{"compound": "C4H6", "space_group": "C2/m, #12", "experiment": "a = 7.159, b = 6.455, c = 4.078 Å (5 K, high-resolution neutron powder diffraction, on the paper's own axes)", "method": "r²SCAN+D3(BJ)", "remark": "doubtful", "lattice constant b [Å]": 6.214, "c lattice constant [Å]": 3.960}
{"compound": "C4H10Se", "space_group": "P1, #1", "system": "(010) plane strained biaxially by +1%", "method": "r²SCAN+D3(BJ)", "remark": "doubtful", "lattice constant b [Å]": 5.273, "c lattice constant [Å]": 10.68}
{"compound": "Ag8Cu", "space_group": "C2/m", "system": "+4.5% biaxial strain in the (100) plane", "method": "r2SCAN meta-GGA", "lattice constant b [Å]": 2.992, "c lattice constant [Å]": 12.39, "theoretical density [g/cm3]": 9.745, "average nearest-neighbor distance ⟨d_NN⟩ [Å]": 2.780, "lattice strain perpendicular to the (100) planes [%]": -3.788}
{"compound": "C18H10Cl2N2O4", "space_group": "P21/c, #14", "method": "r²SCAN+D3(BJ)", "remark": "doubtful: two programs disagree under rVV10", "lattice constant b [Å]": 3.748}
{"compound": "C16H22O8", "space_group": "P-1, #2", "experiment": "a = 7.752, b = 9.354, c = 6.814 Å (293 K, X-ray diffraction, on the paper's own axes)", "method": "r²SCAN+D3(BJ)", "lattice constant b [Å]": 7.509, "c lattice constant [Å]": 9.187, "theoretical density [g/cm3]": 1.370, "average nearest-neighbor distance ⟨d_NN⟩ [Å]": 1.143, "distance from oxygen to the closest atom in its first coordination shell [Å]": 1.208, "first-shell O bond distance (max.) [Å]": 1.459}
{"compound": "C2H9N4O4As", "space_group": "Cc, #9", "system": "at 1 gigapascals", "method": "r²SCAN+D3(BJ)", "remark": "doubtful: two programs disagree under rVV10", "lattice constant b [Å]": 6.556, "c lattice constant [Å]": 16.03, "change in cell volume [%]": -4.984}
{"compound": "C6N4 (tetracyanoethylene)", "space_group": "P21/c, #14", "experiment": "b = 6.21 Å (295 K, X-ray diffraction, on the paper's own axes)", "method": "HSE06+D3", "remark": "doubtful: two programs disagree under rVV10", "lattice constant b [Å]": 6.143}
{"compound": "N (nitrogen)", "space_group": "C2221, #20", "system": "at 1 gigapascals", "experiment": "N2 (cubic, Pa-3) at ambient pressure: density = 1.03 g/cm³", "method": "HSE06+D3", "lattice constant b [Å]": 5.942, "theoretical density [g/cm3]": 1.277, "average nearest-neighbor distance ⟨d_NN⟩ [Å]": 1.102, "distance from nitrogen to the closest atom in its first coordination shell [Å]": 1.102, "first-shell N bond distance (max.) [Å]": 1.102, "change in cell volume [%]": -14.00}